Calculated properties

formula & symmetry & system & measured & theory & remark & cell volume per atom [A^3/atom] \\
\hline
LaNiGa2 & Cmmm, no. 65 & - & - & LAK & - & 20.7 \\
B2 NiAl & Pm-3m & at 8 GPa & NiAl (Pm-3m) at ambient pressure: volume = 11.96 Å³/atom (diffraction) & MEAM (force field) & - & 11.4 \\
CoAg2Cu & P-6m2, no. 187 & - & - & PBEsol & - & 14.0 \\
NiCo2Si6 & P-3m1, no. 164 & - & - & PBEsol & - & 12.6 \\
CsTaS3 & P63mc, no. 186 & -2% isotropic strain within the (0001) plane & - & r2SCAN & - & 27.7 \\
PbSi4C5 & I-4m2, no. 119 & - & - & GFN1-xTB (tight binding) & - & 12.3 \\
K2BaGeO4 & I-4, no. 82 & - & - & SevenNet-0 (machine-learned potential) & - & 21.0 \\
CuPt-ordered In2AsSb & R3m & -1.5% biaxial strain in the (10-10) plane & - & PBEsol & - & 30.9 \\
gamma-TiH & P42/mmc, no. 131 & +2.4% isotropic strain within the (001) plane & - & WC & - & 9.9 \\
Ni3Zn3In2 & Pmm2, no. 25 & - & - & MACE-MPA-0 (machine-learned potential) & - & 14.7 \\
TiIr3Si3Ge & Pm, no. 6 & - & - & SevenNet-0 (machine-learned potential) & doubtful: it relaxed to a cell whose proportions differ from the given one's by over 8% & 15.1 \\
W2Nb2C3 & I4/mmm, no. 139 & - & - & PBEsol & - & 11.8 \\
GeSc2Se2Te2 & I-4m2, no. 119 & - & - & PBEsol & - & 25.5 \\
MnAs2O6 & P-31m, no. 162 & under uniaxial strain of -2.4% in the [11-20] direction & - & SevenNet-0 (machine-learned potential) & - & 10.9 \\
LaAgW2O8 & C2/m, no. 12 & -3% isotropic strain within the (001) plane & - & PBEsol & - & 13.2 \\
CuPt-ordered InGaSb2 & - & - & - & PET-MAD-S 1.6 (machine-learned potential) & - & 32.0 \\
Ag & Fm-3m & - & volume = 17.05 Å³/atom (293 K, diffraction) & LAK & - & 19.4 \\
CuAu-ordered Ga2PAs & P-4m2, no. 115 & under uniaxial strain of +1% in the [001] direction & - & PET-OMat-S+D3(BJ) (machine-learned potential) & - & 21.6 \\
TiOS & Cmmm, no. 65 & - & - & PBE & - & 14.5 \\
Sn5S9Se & P3m1, no. 156 & - & - & MACE-MPA-0+D3(BJ) (machine-learned potential) & - & 22.6 \\
SbGaSe2Te & Pm & +1.5% uniaxial strain along [100] & - & PBE+D3(BJ) & - & 25.5 \\
PdSe & P42/mmc, no. 131 & - & PdSe (P42/mbc): volume = 19.50 Å³/atom (153 K, diffraction) & r2SCAN+rVV10 & - & 21.6 \\
Zn2SnGeN4 & Pc, no. 7 & -1.5% isotropic strain within the (010) plane & - & PET-OMat-S (machine-learned potential) & - & 12.6 \\
Li2MnF5 & C2/c, no. 15 & - & volume = 10.62 Å³/atom (diffraction) & CHGNet 0.3.0 (machine-learned potential) & not the ground state & 11.2 \\